1. W4Cr9 in R-3m, -2.4% biaxial strain in the (0001) plane: HSE06 volume 12.3 Å³ per atom
2. C3H20N4O10 in Fmm2, at 3 GPa: HSE06+D3(BJ) volume 7.3 Å³ per atom [observed: C3H20N4O10 (Fmm2) at ambient pressure: volume = 8.10 Å³/atom (diffraction)]
3. V3Mo2Cr4 in P-3m1, at 10 GPa: BEEF-vdW volume 12.6 Å³ per atom
4. In₂CuSbSe₂ in I-4m2, #119: PBEsol0 volume 27.0 Å³ per atom
5. SiCl₃ in R-3, #148, -0.8% biaxial strain parallel to (0001): HSE06+D3 volume 31.1 Å³ per atom
6. Pt₃Cu₃Rh₂ in C222, #21: r2SCAN+SOC volume 13.6 Å³ per atom
7. Y₄CGe₂ in I4/mmm, #139: r²SCAN volume 23.8 Å³ per atom
8. Pd₃Ti in Pmmn, #59, +1.5% biaxial strain parallel to (001): MACE-MPA-0 (machine-learned potential) volume 15.5 Å³ per atom [observed: unstrained Pd3Ti (Pm-3m): volume = 13.94 Å³/atom (diffraction)]